DFT results

When SnGeSeTe in R3m, rhombohedral ((0001) in-plane biaxial strain of +1.5%) is calculated with B3LYP (remark: doubtful: the step to a band edge, which was taken from another method's bands, may not hold here), the computed min. direct gap is 0.893 eV.

We ran PBEsol on ScTaO₄ in P4̄m2, tetragonal (at p = 10 GPa) and found that its harmonic mean of the directional hole effective masses is 1.095 m_0.

When CsRbSr2Cl6 in Amm2 is calculated with r2SCAN+rVV10, the computed min. direct gap is 5.899 eV.

When a nanosheet of ZrSnS₂Se₂ is calculated with HSE06 (remark: doubtful), the E_vac − E_CBM is 6.02 eV.

When SnGe in F4̄3m, cubic is calculated with MACE-MPA-0 (machine-learned potential), the VRH shear modulus G is 19.15 GPa, the E_VRH is 51.19 GPa, the C11 is 69.75 GPa, the C12 is 43.33 GPa, the C44 is 24.56 GPa and the ν_VRH is 0.336.

When Mg₃Ag₂Te₄ in P4̄3m, cubic is calculated with HSE06@PBE, the computed min. direct gap is 1.722 eV.

We ran GW (G0W0 from PBE) on Hf₂ZrTiS₈ in P2/m, monoclinic (+4.5% strain along [010], no Poisson relaxation) and found that its computed min. direct gap is 1.458 eV.

When Ga₂AsSb in R3m, rhombohedral (with the lattice vectors of In₂AsSb) is calculated with PBE, the average distance from each atom to its closest neighbor is 2.710 Å and the Ga-site bond length averaged over the 4 nearest neighbours is 2.779 Å.

We ran PBE+U on GdMn6Sn6 in P6/mmm and found that its largest on-site spin moment is 7.090 Bohr magnetons. When it is measured, the ordered moment is 6.5 μB (for Gd, quoted experimental value).

When BiCoS₃ in P4mm, tetragonal (uniaxial [001] strain of +1%) is calculated with PBE, the average DOS within approximately ±0.2 eV of the Fermi level is 0.776 states/eV per atom.

We ran GW (G0W0 from PBE) on CaMg₂Sb₂ in P3̄m1, trigonal (uniaxial [11̄00] strain of +1.2%) and found that its computed min. direct gap is 1.921 eV.

We ran PBE on InNbO₄ in P4̄m2, tetragonal and found that its harmonic mean of the directional hole effective masses is 1.581 m_0.

When fcc Pd is calculated with PBEsol, the cell volume per atom is 14.6 Å^3/atom. Experimentally, it has a volume of 14.71 Å³/atom (diffraction).

When NaLaTi2O6 in P4/mmm (+5.4% shear strain between [100] and [001]) is calculated with WC, the computed min. direct gap is 2.087 eV.

When AlBN2 in P-6m2 is calculated with PBE+D3(BJ), the computed E_gap is 2.01 eV.

When KLaTi₂O₆ in P4/mmm, tetragonal ((001) in-plane biaxial strain of -0.8%) is calculated with PBE, the ε⊥ (normal to the (001) plane) is 0.604 %.

When CSi₅N₈ in I4̄, tetragonal (uniaxial [001] strain of -1.5%) is calculated with PBEsol, the strain energy per atom is 1.837 meV per atom and the longitudinal stress in uniaxial tension (+) or compression (−) is -4.324 GPa.

When NbCoAl₁₀ in R3̄, rhombohedral is calculated with PBEsol, the calculated density is 3.834 g/cm³, the average distance from each atom to its closest neighbor is 2.677 Å, the a-axis lattice constant is 4.919 Å, the length of lattice vector c is 26.14 Å and the Nb-site bond length averaged over the 12 nearest neighbours is 2.804 Å.

We ran revPBE on GaN in P6₃/mmc, hexagonal and found that its computed E_gap is 1.47 eV. Experiment gives GaN (P63mc) a band gap of 3.4 eV (bulk).

When NiCu in Pm-3m is calculated with PET-OMat-S (machine-learned potential), the C11 is 174.3 GPa, the C12 is 174.2 GPa and the C44 is 128.3 GPa.

We ran PBE+U on KMnPO₄ in P1̄, triclinic and found that its cell volume per atom is 15.9 Å^3/atom.

We ran PET-OMat-S (machine-learned potential) on Mg4P2Se in P4/mmm and found that its wavenumber of the lowest-lying optical phonon at the Brillouin zone centre (negative if imaginary) is 52.97 1/cm.

When NbTi₃C₂Si₂ in Pmm2, orthorhombic (biaxially strained by +1% in the (010) plane, cell otherwise fixed) is calculated with r2SCAN+rVV10, the computed E_gap is 0.00 eV.

We ran PBE on a nanosheet of BSb and found that its average two-dimensional elastic modulus E2D is 87.05 N/m.